Simulation summary

Formula  Symmetry  Case  Method  Remark  Result  expt.
orthorhombic MnCoP  Pnma  (001)-plane biaxial strain: -2.25%  DFT-PBE  -  lattice constant a 5.747 Å; lattice constant b 3.370 Å; lattice constant c 6.782 Å; density 7.324 g/cm³; mean distance to the nearest neighbour 2.259 Å; shortest distance from P to its first shell of neighbours 2.189 Å  MnCoP (Pnma): a = 5.947, b = 3.504, c = 6.726 Å (diffraction, on the paper's own axes)
monoclinic In<sub>2</sub>Ga<sub>2</sub>SbAs<sub>3</sub>  Pm  -  DFT-PBEsol  doubtful  elastic Debye temperature 255.1 K  -
hexagonal MoReP<sub>2</sub>Cl<sub>2</sub>  P-6m2  at a pressure of 1 GPa  PBE+D3(BJ)  -  lattice constant a 2.975 Å; lattice constant c 12.70 Å; density 7.083 g/cm³; mean distance to the nearest neighbour 2.497 Å; shortest distance from P to its first shell of neighbours 2.459 Å; longest distance from P to its first shell of neighbours 2.459 Å  -
orthorhombic Hf<sub>2</sub>NiCu  Amm2  -  DFT-PBEsol  -  density of states within about 0.2 eV of the Fermi level 0.971 states/eV per atom; mean Fermi velocity 2.200 10⁵ m/s  -